PBE0@PBE predicts that monoclinic ordered Ga1.5Al0.5O3 [Cm] (at 9 GPa) has a theoretical minimum direct band gap of 5.641 eV. As measured, Ga1.5Al0.5O3 (alloy, monoclinic beta, C2/m) has a band gap of 5.15 eV (film, XPS energy loss onset). GW (G0W0@PBE) predicts that marcasite FeS2 [Pnnm] (remark: doubtful: differences from other cells or methods may come from unequal k-meshes, smearings or other settings) has a theoretical minimum direct band gap of 1.024 eV. CHGNet 0.3.0 (machine-learned potential) predicts that Fe2CoCu [P2/m] (+3.6% biaxial strain in the (001) plane) has a mean atomic volume of 12.0 Å3/atom. PBE0@PBE predicts that tetragonal zirconia (uniaxial [110] strain of +1%) has a theoretical E_g of 6.72 eV. Experiment gives unstrained ZrO2 (tetragonal, P42/nmc) a band gap of 5.8 eV. PBEsol predicts that fcc iridium (at 8 GPa) has a mean density of states in a window of roughly ±0.2 eV centred on E_F of 0.883 states/eV per atom and a ⟨v_F⟩ of 8.167 10⁵ m/s. PBEsol predicts that an isolated sheet of ordered In0.5Ga0.5S (remark: doubtful) has an electron affinity (EA) of 4.21 eV. PET-OMat-S (machine-learned potential) gives alpha-Zr [P63/mmc] (-1% uniaxial strain along [11-20]) a mean atomic volume of 23.3 Å3/atom. Experiment gives unstrained Zr (P63/mmc) a volume of 23.28 Å³/atom (diffraction). PET-MAD-S 1.6 (machine-learned potential) predicts that trigonal ordered Ge0.5Sn0.5PbC [P3m1] has a mean atomic volume of 21.6 Å3/atom. PBE predicts that tetragonal CCd2Rb4S2 [P4/mmm] has a theoretical E_g of 0.00 eV. PBE predicts that monoclinic CoRuSn2 [P2_1] has a mean atomic volume of 16.9 Å3/atom. MACE-MPA-0 (machine-learned potential) predicts that rhombohedral ordered Zr0.25Ti0.75N [R-3m] has a mean atomic volume of 10.2 Å3/atom. PBE+D3(BJ) predicts that trigonal AsClV [P3m1] (+3% biaxial (0001) strain at constant perpendicular cell length) has an average nearest-neighbor distance ⟨d_NN⟩ of 2.444 Å, a shortest V–neighbor distance in the first coordination shell of 2.414 Å and a longest V bond length in the first coordination shell of 2.515 Å. PET-OMat-S (machine-learned potential) gives orthorhombic CoMnNi5Pt [Pmmm] (remark: without LO-TO splitting) a top zone-centre optical mode of 263 cm-1. PBE gives tetragonal AlBN2 [P-4m2] (+2% biaxial (100) strain at constant perpendicular cell length) a strain energy per atom of 13.10 meV per atom and an average in-plane stress (tensile positive) of 12.55 GPa. r2SCAN+SOC predicts that TiTaC2 [Pmmn] (+1.6% uniaxial strain along [100]) has a mean density of states in a window of roughly ±0.2 eV centred on E_F of 0.285 states/eV per atom, a strain energy per atom of 4.509 meV per atom and a uniaxial normal stress (compression negative) of 8.268 GPa. HSE06 gives Y3Sc4GaN8 [Pmmm] a theoretical E_g of 1.14 eV. optB88-vdW gives orthorhombic Ni2ReZn [Pmmm] a mean density of states in a window of roughly ±0.2 eV centred on E_F of 0.791 states/eV per atom, a ⟨v_F⟩ of 2.638 10⁵ m/s, a modulus of rigidity (Hill average) of 71.73 GPa, an isotropic Young's modulus in the Voigt–Reuss–Hill (VRH) scheme of 193.2 GPa, a Poisson's ratio (Hill) of 0.346 and a longitudinal sound velocity v_l (polycrystalline) of 4.979 km s⁻¹. r2SCAN predicts that orthorhombic BaBrPPb [Pmm2] has an E_form of -0.97 eV per atom. PBEsol gives ferberite (iron tungstate) (uniaxial [001] strain of +1%) a lattice parameter a of 4.631 Å, a b of 5.642 Å, a c lattice constant of 4.979 Å, a calculated density of 7.753 g/cc, an average nearest-neighbor distance ⟨d_NN⟩ of 1.898 Å and a shortest W–neighbor distance in the first coordination shell of 1.825 Å. When FeWO4 (P2/c) is measured, a = 4.742, b = 5.716, c = 4.971 Å (single crystal, 300 K, single-crystal XRD, on the paper's own axes). When unstrained FeWO4 (ferberite, P2/c) is measured, the density is 7.5 g/cm³ (specific gravity). GLLB-SC gives tetragonal NaO6Si2Y [P4/mmm] (at 4 GPa) a theoretical E_g of 7.75 eV. vdW-DF2 predicts that orthorhombic O5Sb2Si [Imm2] (remark: doubtful: it includes the strain energy of another functional's geometry) has an E_form of -1.45 eV per atom. PBE predicts that trigonal N2NbZr [P3m1] has a D(E_F) of 0.798 states/eV per atom and a ⟨v_F⟩ of 2.733 10⁵ m/s. PBEsol gives orthorhombic lanthanum yttrium oxide [Pnma] (relaxed from Pnma) (remark: doubtful: it includes the strain energy of another functional's geometry) a total energy with respect to the Cm structure of -18.90 meV per atom. PBEsol gives orthorhombic TiSiO4 (titanium orthosilicate) [Cmmm] (uniaxial [001] strain of +4.5%) a min. optical phonon freq. at Γ (imag. as negative) of 79.98 cm-1.